Simulation summary

| crystal | symmetry | case | theory | V/N [Å^3/atom] | expt. |
|---|---|---|---|---|---|
| Ba2InPO6 | Fm-3m | +2.25% biaxial strain parallel to (001) | HSE06 | 12.6 | - |
| Cu2HgGeS2Te2 | Fmm2 | - | r²SCAN | 24.2 | - |
| KAu | Cmcm | - | r²SCAN | 32.3 | - |
| CaMgAu2 | P4/mmm | - | PET-MAD-S 1.6 (machine-learned potential) | 20.6 | - |
| defect stannite ZnGa2S4 | - | - | HISS+SOC | 20.6 | - |
| Y2ZnIn | P4/mmm | - | vdW-DF-cx | 23.7 | - |
| ordered Ga2Se0.5S2.5 | Cm | - | rVV10 | 21.5 | - |
| B2 PdCu | Pm-3m | -0.5% biaxial strain in the (111) plane | LDA | 12.6 | unstrained PdCu (Pm-3m): volume 13.34 Å³/atom (diffraction) |
| ordered Hf0.5Ti0.5Se2 | P2/m | - | optB88-vdW | 24.2 | - |
| ordered Sn0.5Ge0.5S0.25Te0.75 | Pm | - | rVV10 | 30.3 | - |
| Hf3Mg2 | R-3m | - | MACE-MPA-0 (machine-learned potential) | 21.6 | - |
| CaPdCuP2 | I-4m2 | - | HSE06 | 16.1 | - |
| Ba2Zn4Bi3P | C222 | - | PBEsol | 25.3 | - |
| PbMg3TeSSe2 | Cm | - | r²SCAN | 29.1 | - |
| Ca5B3O9F | Cm | +1.5% uniaxial strain along [010] | PBEsol | 12.5 | unstrained Ca5B3O9F (Cm): volume 12.59 Å³/atom (diffraction) |
| A15 V3Ge | Pm-3n | +1.2% uniaxial strain along [110] | HSE06 | 13.2 | unstrained V3Ge (Pm-3n): volume 13.69 Å³/atom (diffraction) |